{"compound": "indium orthoniobate", "space_group": "Pnc2", "system": "(001) biaxial strain, ε = +2.4%", "method": "PBEsol", "remark": "without LO-TO splitting", "highest zone-center phonon frequency [cm⁻¹]": 800, "experimental value": "unstrained InNbO4 (P2/c): highest zone-centre phonon = 817 cm⁻¹ (powder, Raman spectroscopy)"}
{"compound": "B19 TiPt", "space_group": "Pmma", "system": "-1% biaxial strain in the (001) plane", "method": "LDA", "density of states within about 0.2 eV of the Fermi level [states/eV per atom]": 0.996, "mean Fermi velocity [10⁵ m/s]": 3.414}
{"compound": "Ni2CuAl5", "space_group": "Pm", "method": "r2SCAN", "resistivity at 300 K [μΩ cm]": 13}
{"compound": "hafnon (hafnium(IV) silicate)", "system": "+1.5% [001] uniaxial strain, lateral dimensions fixed", "method": "r²SCAN+rVV10", "energy relative to the unstrained cell [meV/atom]": 3.667, "uniaxial stress, positive in tension [GPa]": 7.178}
{"compound": "AlTa₂B", "space_group": "P6₃/mmc", "method": "r2SCAN", "formation energy [eV per atom]": -0.5}
{"compound": "BeNa₂S₂", "space_group": "Ibam", "method": "PBEsol", "bulk modulus [GPa]": 40}
{"compound": "ZnNaSeH", "space_group": "R3̄m", "system": "(112̄0) biaxial strain, ε = +1.5%", "method": "r²SCAN+SOC", "volume [Å³ per atom]": 19}
{"compound": "Ti3Ir2NiZn3", "space_group": "P-62m", "method": "HSE06", "remark": "doubtful: it includes the strain energy of another functional's geometry", "formation energy [eV per atom]": -0.6}
{"compound": "CuPdV₂", "space_group": "P4/mmm", "method": "LDA", "formation energy [eV per atom]": 0.0}
{"compound": "ordered Hf₀.₅Ti₀.₅Te₂", "space_group": "P2/m", "system": "pressurized to 1.5 GPa", "method": "HISS+SOC", "calculated band gap [eV]": 0.0}
{"compound": "reidite (zirconium(IV) silicate)", "method": "MS-PBEl", "volume [Å³ per atom]": 10, "experimental value": "volume = 10.09 Å³/atom (diffraction)"}
{"compound": "ordered In₀.₂₅Al₀.₇₅As₀.₅Sb₀.₅", "space_group": "R3m", "system": "(0001) biaxial strain, ε = -3%", "method": "PBEsol", "energy relative to the unstrained cell [meV/atom]": 19.67, "mean in-plane stress, positive in tension [GPa]": -4.001}
{"compound": "NiCu₂SiO₄", "space_group": "P2/m", "system": "+1.6% [001] uniaxial strain", "method": "HSE06", "longest distance from Cu to its first shell of neighbours [Å]": 1.881, "mean transverse strain [%]": -0.554}
{"compound": "NiZr₄Ge", "space_group": "I422", "method": "HSEsol", "calculated band gap [eV]": 0.0}
{"compound": "ordered WS₁.₂Se₀.₈", "space_group": "Cm", "method": "GFN1-xTB (tight binding)", "remark": "doubtful: it relaxed to a cell whose proportions differ from the given one's by over 8%", "volume [Å³ per atom]": 18}
{"compound": "W2IrPt", "space_group": "Pmm2", "method": "PBEsol", "Poisson's ratio (Hill average)": 0.261, "longitudinal speed of sound in a polycrystal [km/s]": 5.375, "transverse speed of sound in a polycrystal [km/s]": 3.055, "elastic Debye temperature [K]": 411.4}